First-principles data

CaRuGa$_2$(100) surface in No. 62 (3.7 Å film) was studied in HSE, where its calculated band gap equals 0.0 eV.

Within HSE, CaMnAsH in P4/nmm is found to have a calculated band gap of 0.0 eV.

distorted perovskite SrHfS$_3$ was studied in HISS+SOC, where its calculated band gap equals 2.7 eV.

Within optB88-vdW, BaAu(100) surface in No. 62 (4.1 Å film) is found to have a calculated band gap of 0.0 eV.

Within HSE12s, HfMoGe(100) surface in No. 62 (3.5 Å film) is found to have a calculated band gap of 0.0 eV.

Within r²SCAN, BaS$_3$(100) surface in No. 41 (3.4 Å film) is found to have a calculated band gap of 1.4 eV. As measured, BaS3 (P-421m) has a band gap of 2.51 eV (nanostructure, diffuse reflectance).

Within HSE, Ca$_4$YSe$_5$ in No. 87 is found to have a calculated band gap of 0.0 eV.

Zr$_4$PtGa$_3$ in No. 123 was studied in HSE, where its calculated band gap equals 0.0 eV.